DFT results

Rb2PbO3 [Cmc21] / SevenNet-0 (machine-learned potential) / average volume per atom: 21 Å^3/atom [observed: volume 20.34 Å³/atom (diffraction)]
PbHg2SSe2 [P-3m1, trigonal] / PET-OMat-S (machine-learned potential) / average volume per atom: 25 Å^3/atom
Cs2PtC2 [P-3m1, trigonal] / optB88-vdW / average volume per atom: 30 Å^3/atom [observed: volume 28.71 Å³/atom (diffraction)]
Li7SbO6 [R3, rhombohedral] / r2SCAN+SOC / average volume per atom: 9 Å^3/atom [observed: volume 9.05 Å³/atom (diffraction)]